1. orthorhombic CaAg2SiSe4 in I222: HSE06 theoretical direct band gap 1.625 eV
2. monoclinic Al2Si2O7 in P2_1/c, (010) slab, film thickness 9.3 Å: HSE06 theoretical direct band gap 5.935 eV
3. tetragonal Fr2PoCl4Br2 in I4/mmm: HSE06 theoretical direct band gap 4.130 eV
4. LiInSi2O6 clinopyroxene, (001) slab, film thickness 10.1 Å: vdW-DF-C09 theoretical direct band gap 1.476 eV
5. hexagonal yttrium palladium arsenide YPdAs in P6_3mc, (11-20) slab, film thickness 6.4 Å: HSE06 theoretical direct band gap 0.521 eV
6. tetragonal Cs2TeCl4Br2 in I4/mmm, (100) slab, film thickness 7.5 Å: HISS theoretical direct band gap 3.829 eV
7. half-Heusler LuPtSb, (110) slab, film thickness 6.8 Å: HISS theoretical direct band gap 0.521 eV
8. monoclinic Sc2BiSbTe6 in Cm: HSE06+D3 theoretical direct band gap 1.329 eV
9. monoclinic IrAsTe in P2_1/c, (001) slab, film thickness 9.3 Å: HSE06 theoretical direct band gap 0.685 eV
10. rhombohedral MgY2GeO6 in R-3, (11-20) slab, film thickness 10.8 Å: HISS theoretical direct band gap 5.876 eV
11. orthorhombic silver indium titanium sulfide AgInTiS3 in Cmcm, (010) slab, film thickness 15.1 Å: mBEEF (remark: doubtful: the gap is so narrow that the bands may be crossed or inverted) theoretical direct band gap 0.124 eV
12. orthorhombic AgHS in Ama2: r²SCAN theoretical direct band gap 1.350 eV
13. perovskite SrHfS3, (100) slab, film thickness 3.5 Å: HISS+SOC theoretical direct band gap 1.944 eV
14. monoclinic Ba2AlSiP in P2_1/m, (010) slab, film thickness 17.3 Å: HSE12 theoretical direct band gap 0.906 eV
15. BeHgS2 in Pmn21, (010) surface, 22.9 Å film: TM theoretical direct band gap 1.274 eV
16. monoclinic GeO2, (001) slab, film thickness 7.0 Å: HSE06 theoretical direct band gap 4.115 eV [measured: bulk GeO2 (rutile, P42/mnm): band gap = 4.68 eV (10 K, optical absorption)]
17. Cs3H2F in Immm, (001) surface, 13.0 Å film: r²SCAN theoretical direct band gap 2.994 eV
18. YInV2O8 in I-4m2: TM theoretical direct band gap 2.864 eV
19. Ag5F4Br in I4/m, (100) surface, 11.7 Å film: PBEsol theoretical direct band gap 0.484 eV
20. monoclinic ScSb5Se3Te6 in Cm, two-dimensional structure, 1-layer slab: r²SCAN+D3(BJ) theoretical direct band gap 1.211 eV
21. orthorhombic Ga2BN2P in Imm2, (100) slab, film thickness 9.6 Å: PBEsol theoretical direct band gap 1.659 eV
22. orthorhombic cesium ytterbium iodide CsYbI3 in Pnma, (001) slab, film thickness 12.5 Å: PBEsol theoretical direct band gap 0.916 eV
23. Ag2HgGeSe2Te2 in Fmm2, (110) surface, 12.3 Å film: LDA (remark: doubtful: the cells may differ in a second way, such as a distortion that only some of them made, so their differences needn't come from the stated change) theoretical direct band gap 0.714 eV
24. tetragonal Sr2Cu2ZnO2S2 in I4/mmm: r²SCAN+D3(BJ)-ATM theoretical direct band gap 1.657 eV
25. rubidium sodium magnesium oxide RbNaMgO2, (001)-oriented slab, thickness: approx. 9 Å, indexing: ordered cell, substitution: Tl for outermost Rb: LDA theoretical direct band gap 1.954 eV
26. SnGe in Pmma, (001) surface, 12.3 Å film, hydrogen-capped: HSE06 theoretical direct band gap 0.569 eV
27. hexagonal LaBr3 in P63/m, (0001) surface, 6.7 Å film: HSE06 theoretical direct band gap 4.468 eV [measured: bulk LaBr3 (P63/m): band gap = 5.9 eV]
28. GeO in Imm2: MVS theoretical direct band gap 2.832 eV
29. PbZnSeTe in P3m1, sheet, 1 layer: HSEsol theoretical direct band gap 1.894 eV
30. HfZr3S8 in P2/m, sheet, 2 layers: HSE06+D3(BJ) theoretical direct band gap 1.966 eV, directionally averaged hole effective mass (harmonic mean) 0.275 mₑ
31. trigonal AlSCl in P3m1, two-dimensional structure, 1-layer slab: vdW-DF-C09 theoretical direct band gap 3.813 eV
32. monoclinic ordered SnS1.5Te0.5 in C2/m: HSE06+D3 theoretical direct band gap 1.310 eV